Computed values

[DFT (PBEsol)] tetragonal InS (I4/mmm): atomic volume = 22 Å^3/atom [experiment: InS (Pnnm): volume = 23.29 Å³/atom (diffraction)]
[DFT-LDA] hexagonal CsRbLa₂O₄ (P6̄m2): calculated smallest valence-to-conduction band gap at the same k-point = 3.074 eV
[MACE-MPA-0 (machine-learned potential)] tetragonal Ag₂ScGaS₄ (I4̄2m): lowest zone-center optical phonon frequency (negative if imaginary) = 51.76 cm^-1
[optPBE-vdW] orthorhombic Y₄GeBiSe₂ (Imma), -3% biaxial strain in the (001) plane, other dimensions held: density of states N(E) averaged over approximately E_F ± 0.4 eV = 0.282 states/eV per atom
[CHGNet 0.3.0+D3(BJ) (machine-learned potential)] monoclinic C₅H₁₀N₂O₆ (P2₁), at 2 GPa (remark: doubtful: it relaxed to a cell whose proportions differ from the given one's by over 8%): atomic volume = 8 Å^3/atom [experiment: C5H10N2O6 (P21) at ambient pressure: volume = 9.01 Å³/atom (80 K, diffraction)]
[DFT-LDA] tetragonal NbPt₂Al₃ (P4/mmm): atomic volume = 15 Å^3/atom
[DFT-LDA] monoclinic Cd₂Hg₂S₃Se (Pm) (remark: doubtful: it includes the strain energy of another functional's geometry): E_f = -0.4 eV atom⁻¹
[PET-MAD-S 1.6+D3(BJ) (machine-learned potential)] ZrTeSe4 (C2/m): compression modulus = 29 GPa